{"compound": "Co2Fe3", "space_group": "C2/m, no. 12", "system": "+2.4% biaxial strain parallel to (001)", "method": "r2SCAN", "atomic volume [A^3/atom]": 12}
{"compound": "AuTa", "space_group": "Cmme, no. 67", "system": "external pressure of 20 GPa", "method": "HSE06", "atomic volume [A^3/atom]": 16}
{"compound": "NaHSe (sodium hydrogen selenide)", "space_group": "R3m, no. 160", "method": "r2SCAN", "atomic volume [A^3/atom]": 19}
{"compound": "Rb6SSeTe2", "space_group": "P3, no. 143", "method": "HSE06", "atomic volume [A^3/atom]": 42}
{"compound": "LaPdPt4", "space_group": "P-6m2, no. 187", "method": "SG4", "atomic volume [A^3/atom]": 18}
{"compound": "cinnabar cadmium telluride", "space_group": "P3121, no. 152", "method": "LDA", "atomic volume [A^3/atom]": 30, "experimental value": "CdTe (F-43m): volume 34.01 Å³/atom (diffraction)"}
{"compound": "In3GaAlAs5", "space_group": "Cm", "method": "MACE-MPA-0 (machine-learned potential)", "atomic volume [A^3/atom]": 27}
{"compound": "SrSnO3 (strontium stannate)", "space_group": "C2/m, no. 12", "method": "vdW-DF", "atomic volume [A^3/atom]": 16, "experimental value": "SrSnO3 (Pnma): volume 13.07 Å³/atom (diffraction)"}
{"compound": "MgLa2SnO6", "space_group": "R-3", "method": "MACE-MPA-0 (machine-learned potential)", "atomic volume [A^3/atom]": 13}
{"compound": "Ge3RhSr", "space_group": "I4mm, no. 107", "system": "external pressure of 10 GPa", "method": "AM05", "atomic volume [A^3/atom]": 18}
{"compound": "KAgHfF6", "space_group": "P312", "method": "optB88-vdW", "atomic volume [A^3/atom]": 18}
{"compound": "Br6F3Lu2Y", "space_group": "C2/m, no. 12", "method": "HSE06+D3(BJ)", "atomic volume [A^3/atom]": 27}
{"compound": "GaAl5P6", "space_group": "P3m1", "method": "r2SCAN", "atomic volume [A^3/atom]": 21}
{"compound": "HfLaMg6", "space_group": "P4/mmm, no. 123", "method": "PET-OMat-S (machine-learned potential)", "atomic volume [A^3/atom]": 24}
{"compound": "wurtzite boron phosphide", "system": "-3% biaxial strain parallel to (0001)", "method": "GFN1-xTB (tight binding)", "atomic volume [A^3/atom]": 11, "experimental value": "unstrained BP (F-43m): volume 11.77 Å³/atom (diffraction)"}
{"compound": "In3Ni2", "space_group": "P-3m1, no. 164", "system": "uniaxial [11-20] strain of +1.6%", "method": "r2SCAN", "atomic volume [A^3/atom]": 18, "experimental value": "unstrained In3Ni2 (P-3m1): volume 17.65 Å³/atom (diffraction)"}
{"compound": "rutile hafnium oxide", "space_group": "P42/mnm, no. 136", "system": "+2% biaxial strain parallel to (001)", "method": "PBEsol", "atomic volume [A^3/atom]": 13, "experimental value": "unstrained HfO2 (P21/c): volume 11.53 Å³/atom (diffraction)"}
{"compound": "Ga2Sc", "space_group": "P21/m, no. 11", "method": "PBEsol", "atomic volume [A^3/atom]": 18, "experimental value": "Ga2Sc (Imma): volume 18.06 Å³/atom (diffraction)"}
{"compound": "YSF", "space_group": "Pnma", "method": "PBEsol", "atomic volume [A^3/atom]": 20, "experimental value": "YSF (P63/mmc): volume 19.75 Å³/atom (diffraction)"}
{"compound": "Bi2In3O4Sc", "space_group": "Amm2, no. 38", "method": "SevenNet-0 (machine-learned potential)", "atomic volume [A^3/atom]": 20}
{"compound": "tetragonal CuO2Sr", "method": "PBEsol+D3(BJ)", "atomic volume [A^3/atom]": 13}
{"compound": "F6GeLiTl", "space_group": "P312, no. 149", "method": "r2SCAN+rVV10", "atomic volume [A^3/atom]": 15}
{"compound": "cubic aluminum nitride", "space_group": "F-43m, no. 216", "system": "+1% biaxial strain parallel to (001)", "method": "SevenNet-l3i5 (machine-learned potential)", "atomic volume [A^3/atom]": 11, "experimental value": "unstrained AlN (P63mc): volume 10.43 Å³/atom (diffraction)"}
{"compound": "FePd", "space_group": "I41/amd", "system": "-0.5% biaxial strain in the (001) plane", "method": "PBEsol", "atomic volume [A^3/atom]": 13}
{"compound": "CuMgNaSe2", "space_group": "P2/c, no. 13", "method": "r2SCAN+SOC", "atomic volume [A^3/atom]": 24}
{"compound": "SrBr2 (strontium bromide)", "space_group": "Pnma, no. 62", "method": "LDA", "atomic volume [A^3/atom]": 32, "experimental value": "volume 37.65 Å³/atom (diffraction)"}
{"compound": "HfTe2 (hafnium ditelluride)", "space_group": "P63mc, no. 186", "method": "optB88-vdW", "atomic volume [A^3/atom]": 32}
{"compound": "AsCs4PZn", "space_group": "R3m, no. 160", "method": "r2SCANh", "atomic volume [A^3/atom]": 45}
{"compound": "AgAu6Li", "space_group": "Cmmm, no. 65", "system": "uniaxial [010] strain of -0.75%", "method": "MACE-MPA-0 (machine-learned potential)", "atomic volume [A^3/atom]": 18}
{"compound": "Pd (palladium)", "system": "-1.5% biaxial strain parallel to (111)", "method": "GFN1-xTB (tight binding)", "atomic volume [A^3/atom]": 16, "experimental value": "unstrained Pd (Fm-3m): volume 14.71 Å³/atom (diffraction)"}
{"compound": "Cs2H4Pb", "space_group": "I4/mmm, no. 139", "method": "HSE06", "atomic volume [A^3/atom]": 25}
{"compound": "RbTlI2O6", "space_group": "Pm", "method": "BLYP", "atomic volume [A^3/atom]": 22}